Simulation summary

Task: estimate the HSE result for Al(SeO4)F in C2/c.
Answer: average volume per atom 12.1 Å³/atom

Q: What does r²SCAN+rVV10 give for rutile MgF2 in No. 136?
A: The average volume per atom is 10.7 Å³/atom.
When it is measured, the volume is 10.88 Å³/atom (diffraction).

Q: What does r²SCAN give for FeCo4RuBe24Al4Si2 in No. 156?
A: The average volume per atom is 8.7 Å³/atom.

Q: What does r²SCAN+rVV10 give for CuAsTeSe in No. 26?
A: The average volume per atom is 25.0 Å³/atom.

Q: What does r²SCANh give for NaAu3Ga4S8 in No. 55?
A: The average volume per atom is 22.3 Å³/atom.

Q: What does r²SCAN give for Ge4SbPTe4 in R3m?
A: The average volume per atom is 27.3 Å³/atom.

Task: estimate the r²SCAN+U result for Sm2CuFeO6 in P21/c.
Answer: average volume per atom 11.4 Å³/atom

Task: estimate the r²SCAN result for Sc3GaO6 in No. 148.
Answer: average volume per atom 11.4 Å³/atom

Task: estimate the r²SCAN result for ThFe4Sb12 in No. 204.
Answer: average volume per atom 22.2 Å³/atom

Task: estimate the r²SCAN+rVV10 result for GaAsHBr in No. 156.
Answer: average volume per atom 22.5 Å³/atom

Q: What does vdW-DF-cx give for 3R-TaS2?
A: The average volume per atom is 19.0 Å³/atom.
In the lab, TaS2 (Fmm2) shows a volume of 35.06 Å³/atom (diffraction).

Q: What does r²SCAN+rVV10 give for Li2InGa2Ge2As in P3m1?
A: The average volume per atom is 20.0 Å³/atom.

Task: estimate the r²SCAN+rVV10 result for Ni4Bi3 in No. 63.
Answer: average volume per atom 17.3 Å³/atom

Task: estimate the r²SCAN+U result for Li3Cr(PO4)2 in No. 12.
Answer: average volume per atom 9.5 Å³/atom

Q: What does r²SCAN+rVV10 give for Heusler Fe2TiSn?
A: The average volume per atom is 13.6 Å³/atom.
When it is measured, the volume is 14.01 Å³/atom (diffraction).

Q: What does r²SCAN give for Sc2Se in P-3m1?
A: The average volume per atom is 22.7 Å³/atom.

Q: What does HSE give for Sr2Cu7O9 in P2/m?
A: The average volume per atom is 13.5 Å³/atom.

Q: What does r²SCAN+rVV10 give for Rb2Te2 in No. 55?
A: The average volume per atom is 38.9 Å³/atom.

Task: estimate the r²SCAN+rVV10 result for Sn2SbO6 in P42/mnm.
Answer: average volume per atom 12.5 Å³/atom

Q: What does r²SCAN give for Rb3Au3Zn4 in No. 11?
A: The average volume per atom is 29.9 Å³/atom.

Task: estimate the r²SCAN result for Tc5Si3 in Pbam.
Answer: average volume per atom 13.3 Å³/atom

Task: estimate the HSE06+D3 result for P2Te2S in No. 166.
Answer: average volume per atom 21.4 Å³/atom

Task: estimate the r²SCAN+rVV10 result for HgIn4P4S in R3m.
Answer: average volume per atom 25.5 Å³/atom

Task: estimate the r²SCAN result for TiW7PdBi in P4/nmm.
Answer: average volume per atom 17.3 Å³/atom